Calculated properties

## Br3 Cr1 [R-3], 2D sheet, 1 monolayer
r²SCAN+rVV10 results
CBM depth below vacuum: 4.81 eV

## Hf1 O6 Sn1 Zn2 [R3]
DFT (PBEsol) results
calculated E_gap: 2.63 eV

## Ni1 Pd1 [R-3m], cobalt substituting for nickel (Co_Ni), Co doping level: 6.25%
DFT (PBEsol) results
electronic density of states near the Fermi level (within about 0.4 eV): 1.441 states/eV per atom
spin polarisation in the vicinity of the Fermi level: -61.12 %
net spin magnetic moment per cell: 18.11 Bohr magnetons
maximum atom-resolved spin moment: 2.003 Bohr magnetons

## Bi1 Ge2 Sb3 Te8 [Pm], 2D sheet, 2 layers thick
DFT (LDA) results
remark: doubtful
work function φ: 4.50 eV

## Al1 Ga1 In2 Te4 [I222]
PET-MAD-S 1.6 (machine-learned potential) results
ΔH_f: -0.23 eV/atom

## Mg1 O2 Zn1 [R3m], neutral zinc-site vacancy (V_Zn), 28-site supercell, all Δμ = 0 relative to the elemental phases
LAK results
remark: doubtful: it includes the strain energy of another functional's geometry
formation enthalpy: 6.59 eV

## Hf1 O4 Zr1(100) surface [Pmmn], film 7.2 angstroms in thickness
DFT (PBE) results
average nearest-neighbor distance ⟨d_NN⟩: 2.022 angstrom
distance between the top and bottom atomic planes of the slab: 5.720 angstrom
shortest nearest-neighbor distance: 2.001 angstrom

## Hf2PtS2Se4 [P3m1], Bi substituting for Pt, 1 in 4
DFT (LDA) results
calculated energy gap between occupied and unoccupied states: 0.000 eV

## B2 N1 P1 [P-4m2], neutral phosphorus on the nitrogen site (P_N), 32 atoms per supercell
r²SCAN+rVV10 results
calculated widest band gap in the vicinity of the Fermi level: 0.776 eV
calculated energy gap between occupied and unoccupied states: 0.776 eV

## Nb2 S1 Se2 Te1, 2D sheet
optB86b-vdW results
remark: doubtful: it includes the strain energy of another functional's geometry
ΔE_mix vs. isostructural 2D Nb2SSe3 and 2D Nb2STe3: -3.747 meV atom⁻¹

## Al1 Mn1 Y1 [P4/nmm]
DFT (PBEsol) results
unit-cell parameter a: 4.187 angstrom
c lattice constant: 6.751 angstrom
crystallographic density D_x: 4.794 g/cc
average nearest-neighbor distance ⟨d_NN⟩: 2.667 angstrom
shortest nearest-neighbor distance: 2.502 angstrom

## zinc-blende SiGe
B3LYP results
calculated widest band gap in the vicinity of the Fermi level: 1.849 eV
calculated energy gap between occupied and unoccupied states: 1.849 eV
experimental value: Si0.5Ge0.5 (alloy, amorphous): optical gap = 1.45 eV (film, hydrogenated a-Si,Ge:H, about 50 at.% Ge, glow discharge, Tauc plot)

## Ga2 S4 Zn1 [R-3m], 2D sheet, 1 monolayer
PBE+D3(BJ) results
CBM depth below vacuum: 4.03 eV

## Ge2 Ni1 Ru1 [P2_1]
MACE-MPA-0 (machine-learned potential) results
lowest optical phonon frequency at Γ (imaginary shown as negative): 98.55 cm⁻¹

## Ga2 S1 Se1 [P6_3mc], 2D sheet, 3 layers thick
SevenNet-0+D3(BJ) (machine-learned potential) results
cleaving energy: 0.31 J/m2

## 3R-TaS2, 2D sheet, 3 layers thick
PBE+D3(BJ) results
work function φ: 5.96 eV
experimental value: TaS2 (P63/mmc): work function = 5.6 eV

## Ge1 N1 V3(110) surface [Cmcm], film 5.7 angstroms in thickness
DFT (r2SCAN) results
electronic density of states near the Fermi level (within about 0.2 eV): 0.698 states/eV per atom

## Mo2SSe3 [P-6m2], Cl substituting for S, 1 in 6
DFT (LDA) results
remark: doubtful: it includes the strain energy of another functional's geometry
substitution energy E_sub: 1.17 eV

## C1 Ge3(11-20) surface [P-6m2], film 5.5 angstroms in thickness
DFT (PBE) results
average nearest-neighbor distance ⟨d_NN⟩: 2.123 angstrom
distance between the top and bottom atomic planes of the slab: 4.748 angstrom
shortest nearest-neighbor distance: 1.336 angstrom

## C1 Hf1 N2 Ti2 [P3m1], neutral hafnium-site vacancy (V_Hf), 24 atoms per supercell
DFT (PBEsol) results
mean outward NN displacement Δr around the defect: 0.066 angstrom
maximum atomic displacement in the host lattice: 0.101 angstrom

## Ga1 In1 Se2 [R3m], 2D sheet, 1 monolayer
PBE+D3(BJ) results
remark: doubtful
valence band maximum below the vacuum level: 5.84 eV

## face-centered cubic Au(001) surface, film 22.4 angstroms in thickness
DFT (PBEsol) results
electronic density of states near the Fermi level (within about 0.2 eV): 0.272 states/eV per atom

## Sc2AsPO8 [I-4m2], neutral O vacancy (next to 1 P), 48-atom cell
hybrid DFT (HSE06) results
calculated widest band gap in the vicinity of the Fermi level: 4.114 eV
calculated energy gap between occupied and unoccupied states: 4.114 eV

## Co2 Pd1(10-10) surface [P6_3/mmc], film 10.9 angstroms in thickness
DFT (PBE) results
work function φ: 4.38 eV

## Fe2 Pd1 Pt1(110) surface [Pmmm], film 4.3 angstroms in thickness
DFT (LDA) results
net magnetic moment μ: 1.70 μ_B/atom

## Ga1 Se2 Tl1(100) surface [I4/mcm], film 11.7 angstroms in thickness
DFT (PBEsol) results
CBM depth below vacuum: 4.84 eV

## Al2 As4 In3 Sb1 [Cm]
PET-OMat-S (machine-learned potential) results
θ_D from elastic constants: 262.7 K

## KPbP [Imma]
DFT (LDA) results
largest normal-mode wavenumber at the simulation cell's Brillouin-zone center: 166.5 cm⁻¹

## B8 Nb1 Ti2 Zr1 [Cmmm]
DFT (r2SCAN) results
electronic density of states near the Fermi level (within about 0.4 eV): 0.197 states/eV per atom
mixing enthalpy with respect to P6/mmm ZrNb3B8 and P6/mmm ZrTi3B8: -9.910 meV atom⁻¹

## Au1 In1 Se1 Te1 [R3m], lead substituting for indium (Pb_In), 1/7 substitution
PBEsol+D3(BJ) results
remark: doubtful
electronic density of states near the Fermi level (within about 0.4 eV): 0.212 states/eV per atom

## Au1 Cu1 Sb2(10-10) surface [P-3m1], film 7.4 angstroms in thickness
DFT (PBEsol) results
surface energy per unit area: 0.47 J/m2

## Cr1 H1 O2 [Pm], neutral hydrogen interstitial (H_i), 32 atoms per supercell
PBE+U results
calculated widest band gap in the vicinity of the Fermi level: 1.248 eV
calculated energy gap between occupied and unoccupied states: 1.244 eV
experimental value: Cr1 H1 O2 (phase not stated): optical gap = 3.0 eV (n-type inner layer of passive film on Cr, pH 8.5 buffer, photocurrent spectroscopy)